PBEsol gives GaHfZr₂N₄ in #10 an average of the 6 shortest interatomic distances from the Ga site of 2.161 Å.
PBEsol predicts that PtHgF₆ in #148 (uniaxial [0001] strain of -0.8%) has a strain energy Es of 0.094 meV atom⁻¹ and a uniaxial stress (tension positive) of -0.194 GPa.
LDA gives Fe₃Al₂Si in #164 (+2% (0001) biaxial strain) a magnetic moment per atom of 0.2 μ_B/atom.
In the lab, NbI5 (P-1) shows a = 7.591, b = 10.322, c = 6.977 Å (X-ray diffraction, on the paper's own axes). In the lab, NbI5 (monoclinic, P21/c) at ambient pressure shows a density of 5.29 g/cm³ (single crystal). r2SCAN+D3(BJ) gives NbI5 in P-1 (at 6 GPa) a cell parameter a of 6.548 Å, a unit-cell edge length b of 7.128 Å, a lattice parameter c of 9.696 Å, a density of 6.427 g cm⁻³, an average nearest-neighbor distance ⟨dNN⟩ of 2.675 Å and a smallest first-neighbour distance of niobium of 2.613 Å.
r2SCAN gives HfFe2 in Fd-3m (spins up-up-down-down) a density of states within about 0.2 eV of the Fermi energy of 1.048 states/eV per atom and a maximum atom-resolved spin moment of 1.937 μB.
PBEsol+DMFT gives W2V2CN3 in Cmmm a max. long-lived d moment (PM state) of 0.549 μB, a largest equal-time local magnetic moment of any d shell of 1.852 μB and a quasi-particle mass in units of the bare band mass of 1.472.
r2SCAN gives Pt7Ni3 in C2/m (spins ferromagnetic) a cell parameter a of 13.85 Å, a unit-cell edge length b of 3.859 Å, a lattice parameter c of 5.405 Å, a density of 18.12 g cm⁻³, an average nearest-neighbor distance ⟨dNN⟩ of 2.646 Å and a lattice parameter β (conventional cell) of 102.0 deg.
r2SCAN gives La₃LuBiSb₃ in #38 a mean atomic volume of 34 A^3/atom.